{"formula": "marcasite-type RuAs2", "sg": "Pnnm", "xc": "SCAN", "volume [Å³ per atom]": 16.6, "observed": "volume = 16.61 Å³/atom (diffraction)"}